DFT results

compound; symmetry; system; method; result; lab value
rhombohedral RbI; R3m; -; HSE06+BSE; "binding energy of the first direct exciton 0.676 eV; energy of the first bright exciton 3.983 eV; 589 nm refractive index with excitonic contributions included 1.898"; RbI (Fm-3m): exciton binding energy 0.5 eV (from Wannier series, n=1 and 2 lines, optical exciton series), refractive index 1.6474 (at 589.3 nm)
monoclinic Al3Ag5; C2/m; -; HISS; average DOS within approximately ±0.2 eV of the Fermi level 0.198 states/eV per atom; -
orthorhombic Fe2MnSi3; Cmmm; -; r²SCAN; formation enthalpy -0.18 eV/atom; -
trigonal Bi2Te3; P-3m1; (0001) in-plane biaxial strain of +2%, no out-of-plane cell relaxation; PBEsol+D3(BJ); CBM effective mass 0.11 mₑ; unstrained Bi2Te3 (tetradymite, R-3m): electron mass 0.58 m_e (density-of-states)